Within DFT (r2SCAN), the Y6CrTe2 (21-30) surface in P-62m, #189 is found to have an E_surf of 0.82 J m-2. Within DFT (r2SCAN), Gd2MoO5 in P63/mmc, #194 is found to have a magnetization M of 0.00 μB per atom. Within DFT (r2SCAN), the TiW7 (310) surface in Im-3m, #229 is found to have an E_surf of 3.87 J m-2. Ta2Se5 in P21/m, #11 was studied in r2SCAN+rVV10, where its average volume per atom equals 22.1 Å³ per atom. Ag3Sb in Pmmn, #59 (non-spin-polarized) was studied in r2SCAN+rVV10, where its crystal density equals 9.70 g/cc, its cohesive energy equals 3.04 eV/atom and its DOS at the Fermi level equals 0.193 per eV per atom. Experiment gives Ag3Sb (dyscrasite, Pmm2) a density of 9.74 g/cm³. The (211) surface of VMn in Pm-3m was studied in DFT (r2SCAN), where its E_vac − EF equals 3.92 eV. Within PBEsol+DMFT at 600 K, Cu4MgRh3O8 in R-3m (double counting: following, bands: pbesol, kelvin: 600) is found to have a percentage of magnetic-ion-derived states at the poorer edge of the DMFT gap Eg, reported as 0 if Eg is zero or set by a wide band of 0.00 %. CaCr6Sn in I4/mmm, #139 was studied in DFT (r2SCAN), where its crystal density equals 5.89 g/cc, its formation energy ΔEcp relative to the most competing phases equals 204 meV per atom, its cohesive energy equals 3.27 eV/atom and its DOS at the Fermi level equals 0.28 per eV per atom. Within hybrid DFT (HSE06), Li4NbO5 in P-1, #2 is found to have a formation energy per atom of -2.18 eV/atom. Within r2SCAN+DMFT at 600 K with a fixed double counting, paramagnetic, Sc2MoMn6 in I41/amd, #141 (double counting: fixed, bands: r2scan, kelvin: 600) is found to have a DMFT gap in the paramagnetic phase of 0.0 eV and a largest single-axis instantaneous local moment from dynamical mean-field theory of 2.57 μB. Within hybrid DFT (HSE06), BiRuO3(OH)2 in Cc is found to have an average altermagnetic splitting ⟨ΔE⟩ from HSE06 of 0.134 eV. ScAlP2 in P3m1, #156 was studied in r2SCAN+rVV10, where its formation energy per atom equals -1.19 eV/atom. Within DFT (r2SCAN), Sr7Tc8O24 in Pm-3m, #221 is found to have a maximum local magnetic moment of 1.27 μB, a magnetization of 0.00 T, an abs(P(EF)) of 0.00 % and an energy gain of the FM state over the most stable alternative spin configuration of -354 meV per magnetic atom. Cu2Pd3Te4 in P4mm, #99 was studied in r2SCAN+rVV10, where its crystal density equals 8.18 g/cc, its formation energy ΔEcp relative to the most competing phases equals 96 meV per atom, its cohesive energy equals 3.70 eV/atom and its DOS at the Fermi level equals 0.60 per eV per atom. Within r2SCAN+rVV10, WSi2O7 in Pa-3, #205 is found to have a magnetization M of 0.00 μB per atom. CoB (cobalt monoboride) in Pnma, #62 was studied in DFT (r2SCAN), where its average volume per atom equals 7.5 Å³ per atom. In the lab, CoB (Pnma) shows a volume of 7.86 Å³/atom (diffraction).